Calculated properties

With HSE, we obtain for BaCu2GeS4 (P3_121, #152) a volume of 22 Å³/atom. As measured, BaCu2GeS4 (P31) has a volume of 21.65 Å³/atom (diffraction).

Calculations on Na3AlF6 (P2_1/c, #14) with PET-OMATPES (a learned potential that was trained on r²SCAN), at its own relaxed structure and not DFT's yield a volume of 11 Å³/atom. Measurements on it find a volume of 11.75 Å³/atom (diffraction).

Calculations on orthorhombic YF3 (Pnma) with MACE-MPA-0 (a learned potential that was trained on PBE), at its own relaxed structure and not DFT's yield a volume of 13 Å³/atom. In the lab, it shows a volume of 11.95 Å³/atom (diffraction).

With r²SCAN, we obtain for D023 HfAl3 a volume of 17 Å³/atom.

With HSE06+D3, we obtain for pyrite-type CoSe2 (remark: D3 may have made this false) a volume of 17 Å³/atom. Experimentally, CoSe2 (Pa-3) has a volume of 16.76 Å³/atom (diffraction).

With PBE+D3, we obtain for CsPbI2Br (Pnma, #62) a volume of 45 Å³/atom. When CsPbI2Br (P21/m) is measured, the volume is 48.16 Å³/atom (295 K, diffraction).

Calculations on Th3P4-type La3Te4 with GGA-PBEsol yield a volume of 31 Å³/atom. As measured, it has a volume of 31.79 Å³/atom (diffraction).

Calculations on elpasolite Cs2AgBiCl6 with r²SCAN yield a volume of 32 Å³/atom. In experiments on Cs2AgBiCl6 (Fm-3m), the volume is 31.43 Å³/atom (293 K, diffraction).

With optB86b-vdW, we obtain for L12 CrPt3 a volume of 15 Å³/atom. When it is measured, the volume is 14.52 Å³/atom (diffraction).

Calculations on Cs4Ge(P2Se6)2 (Pca2_1, #29) with rVV10 yield a volume of 32 Å³/atom. Experimentally, it has a volume of 32.01 Å³/atom (293 K, diffraction).

With optB86b-vdW, we obtain for CeB4 (P4/mbm, #127) a volume of 10 Å³/atom. Experimentally, it has a volume of 10.64 Å³/atom (diffraction).

Calculations on Mn2SiO4 (Pnma) with HSE yield a volume of 12 Å³/atom. In the lab, it shows a volume of 11.62 Å³/atom (diffraction).